Simulation summary

r²SCAN+rVV10 gives Ni3Ta8C [P422, No. 89] an enthalpy of formation of -0.20 eV atom⁻¹.
PET-OMat-S (machine-learned potential) predicts that Al4BNP4 [R3m] has an enthalpy of formation of -0.46 eV atom⁻¹.
MN15 gives Ga2HgSe2 [R-3m, No. 166] a computed smallest direct gap of 3.439 eV.
PBEsol gives GaAlCuS3Br [Cm, No. 8] an average volume per atom of 21.1 Å^3/atom.
LDA predicts that CdZn3 [R-3m, No. 166] (constrained to the Zn3In lattice) has a N(E) within ~0.2 eV of E_F of 0.340 states/eV per atom.
r²SCAN-L predicts that Ga3P2As [P3m1, No. 156] (+1.5% isotropic strain within the (0001) plane) has an average volume per atom of 21.6 Å^3/atom.
r²SCAN predicts that Sr3Ra3Se2O4 [P-1, No. 2] has an average volume per atom of 27.5 Å^3/atom.
r²SCAN predicts that SnGeSi6 [Pm, No. 6] (under +0.75% shear between [100] and [001]) has an average nearest-neighbor distance of 2.385 Å, a shortest bond length from Ge to its first coordination sphere of 2.416 Å and a d_max from Ge to its first coordination shell of 2.613 Å.
HSE06 predicts that Cd4Hg2Se2TeS3 [C2] (at 6 GPa) (remark: without LO-TO splitting) has an ω_max(Γ) of 313 1/cm.
PET-MAD-S 1.6 (machine-learned potential) predicts that Pd5NiHf3Mg3 [Cmm2, No. 35] (P = 4 GPa) (remark: without LO-TO splitting) has an ω_max(Γ) of 288 1/cm.
r²SCAN+rVV10 gives SrC2 [P42/mnm] (remark: without LO-TO splitting) an ω_max(Γ) of 1937 1/cm. As measured, SrC2 (I4/mmm) has a highest zone-centre phonon of 1850 cm⁻¹ (powder).
MACE-MPA-0 (machine-learned potential) predicts that AgAuYCa [F-43m, No. 216] has an arithmetic mean of the Voigt and Reuss shear moduli of 25.00 GPa, a Hill-averaged Young's modulus of 64.93 GPa, an elastic constant C11 of 85.49 GPa, an elastic constant C12 of 37.76 GPa, an elastic constant C44 of 25.79 GPa and a Poisson's ratio (Voigt–Reuss–Hill average) of 0.298.